With HSE12s, we obtain for CuNi₇N₂ (space group P4/mmm, no. 123) a net magnetization of 0.46 μB per atom.
With GGA-PBEsol, we obtain for Tl₂PtF₆ (space group P3̄m1, no. 164) (-3% uniaxial strain along [1-100]) a power reflection coefficient at 589 nm of 14.11 %, a real refractive index (589 nm) of 2.203, a 589 nm extinction coefficient of 0.004, a real refractive index (193 nm) of 2.658 and a 193 nm extinction coefficient of 1.095.
With HSE12s, we obtain for TiZnGa (space group P63/mmc) a softest optical mode frequency at q = 0 (negative if unstable) of 76.70 cm^-1.
With rVV10, we obtain for C26H12F2N2O4 (space group P21/c) (at 0.5 GPa) (remark: doubtful: the cell isn't fully relaxed) an atomic volume of 9.7 Å3/atom. When C26H12F2N2O4 (P21/c) at ambient pressure is measured, the volume is 10.64 Å³/atom (295 K, diffraction).
Calculations on WMgBa₂O₆ (space group P4/mmm, no. 123) (P4/mmm order with 33% unlike pairs) with PET-OMAD-S (machine-learned potential) yield an atomic volume of 13.4 Å3/atom. When WMgBa2O6 (Fm-3m) is measured, the volume is 13.35 Å³/atom (diffraction).
Calculations on ordered LuAs₀.₅Sb₀.₅ (space group R3̄m, no. 166) with SevenNet-l3i5 (machine-learned potential) yield a C44 of 53.44 GPa, a ν (Hill average) of 0.290, an isotropic aggregate VP of 3.676 km/s, a vt (polycrystal) of 2.000 km/s and an elastic Debye temperature θD of 224.8 K.
Calculations on Mg3PN3 (space group P63/mmc) (on the lattice of Mg3BN3) with r²SCAN yield a VRH shear modulus G of 48.96 GPa, an E_VRH of 130.2 GPa, a C11 of 154.1 GPa, a C12 of 109.2 GPa, a C13 of 99.79 GPa and a C33 of 243.2 GPa.
Calculations on PbHg3S2Se2 (space group Pmm2) (Amm2 order) with mTASK yield a harmonic average of the effective mass of holes over crystal directions of 1.755 m_e.
Calculations on 3R beta-CuCNS (space group R3m) with r²SCAN yield a cell length a of 3.786 Å, a lattice parameter c of 16.38 Å, a density of 2.980 g cm⁻³ and an average nearest-neighbour interatomic distance of 1.469 Å. As measured, it has a = 3.856, c = 16.453 Å (β, 3R, single crystal, X-ray diffraction). As measured, CuCNS (phase not stated) has a density of 2.84 g/cm³.
Calculations on C8H4N2 (space group P21/c) with HSE06+D3 (remark: doubtful) yield a harmonic average of the effective mass of holes over crystal directions of 2.201 m_e.
Calculations on Pb5Sn2Te7 (space group Immm) with GFN1-xTB (tight binding) yield a VRH shear modulus G of 53.10 GPa, an E_VRH of 135.2 GPa, a ν (Hill average) of 0.273, an isotropic aggregate VP of 4.349 km/s, a vt (polycrystal) of 2.431 km/s and an elastic Debye temperature θD of 263.5 K.
With GGA-PBEsol, we obtain for InCuSrS₃ (space group Cmcm, no. 63) (remark: doubtful) a harmonic average of the effective mass of holes over crystal directions of 0.745 m_e.
Calculations on Ni₃ZnPtFe₅ (space group P4mm, no. 99) with N12 yield an atomic volume of 11.6 Å3/atom.
Calculations on InNaAs (space group C2/m, no. 12) with PET-MAD-S 1.6 (machine-learned potential) yield a bulk modulus of 33 GPa.
Calculations on L12 Pd₃Ti (-1.2% biaxial strain in the (111) plane) with LDA (remark: without LO-TO splitting) yield a top zone-centre optical mode of 246 cm^-1.
Calculations on RhAgNa₂Cl₆ (space group Fm3̄m, no. 225) with PET-OMAD-S (machine-learned potential) yield an atomic volume of 23.6 Å3/atom.
With OFR2, we obtain for Pu (space group P63/m) (remark: doubtful) a net magnetization of 2.04 μB per atom.
Calculations on CoRu₄ (space group Immm, no. 71) with PET-OMat-S (machine-learned potential) (remark: without LO-TO splitting) yield a top zone-centre optical mode of 227 cm^-1.
With GGA-PBEsol, we obtain for B2 NpTe a bulk modulus of 76 GPa. Experiment gives NpTe (Fm-3m) a bulk modulus of 62 GPa.
With GGA-PBEsol, we obtain for Cd₈NbTi (space group P4/m, no. 83) a density of 8.750 g cm⁻³, an average nearest-neighbour interatomic distance of 2.981 Å, a cell length a of 6.747 Å, a lattice parameter c of 4.336 Å and an average distance from the Cd site to its 12 nearest neighbors of 3.035 Å.
Calculations on BiOF (space group R3̄m, no. 166) with r²SCAN yield a C33 of 101.2 GPa, a C44 of 31.58 GPa, a ν (Hill average) of 0.302, an isotropic aggregate VP of 3.823 km/s, a vt (polycrystal) of 2.034 km/s and an elastic Debye temperature θD of 271.6 K.
With r²SCAN+rVV10, we obtain for Fe₂YGe₂ (space group I4/mmm, no. 139) (on the lattice of YPt2Ge2) a net magnetization of 1.05 μB per atom.
With GAM, we obtain for Cs5AgO2Te (space group P4/mmm) a VRH shear modulus G of 5.98 GPa, an E_VRH of 15.87 GPa, a C11 of 26.04 GPa, a C12 of 7.84 GPa and a C13 of 11.76 GPa.
Calculations on Au₂K₃Br₅ (space group I4/mmm, no. 139) with rSCAN yield a CBM effective mass of 0.32 m_e.
Calculations on HfTiAsSb (space group P63mc) with PBEsol+DMFT yield a maximum dynamically screened moment of a d shell in the paramagnetic state of 0.283 Bohr magnetons, a maximum instantaneous local moment of a d shell of 1.661 Bohr magnetons and a quasiparticle mass renormalization of 1.212.
Calculations on Al₂NiCoIr₂Hf₂ (space group P4̄m2, no. 115) (+2% uniaxial strain along [100]) with mBEEF yield an electronic density of states near the Fermi level (within about 0.2 eV) of 0.428 states/eV per atom, a spin polarization near the Fermi level of 29.27 % and a highest spin moment of any atom of 1.461 Bohr magnetons.
With HSE, we obtain for MoO2 (space group Pa-3) (on the lattice of RuO2) a theoretical energy band gap of 0.00 eV.
Calculations on SnAuAgO₂ (space group C2/c, no. 15) with r²SCAN yield a theoretical smallest direct gap of 1.130 eV.
With GGA-PBEsol, we obtain for NiIn2AlO6 (space group R3) a ΔEf of -1.72 eV per atom.
Calculations on a 2D sheet of ScGeBiTe₄ (+0.75% biaxial strain in its plane) with vdW-DF2 (remark: doubtful) yield a CBM depth below vacuum of 5.38 eV.
Calculations on Ga₄B₃P₇ (space group R3, no. 146) (on the lattice of Ga4B3As7) with SCAN yield a theoretical energy band gap of 1.70 eV.
With r²SCAN, we obtain for Al₃Ga₃InSb₇ (space group R3m, no. 160) a cell length a of 4.397 Å, a lattice parameter c of 75.36 Å, a density of 4.963 g cm⁻³ and an average nearest-neighbour interatomic distance of 2.675 Å.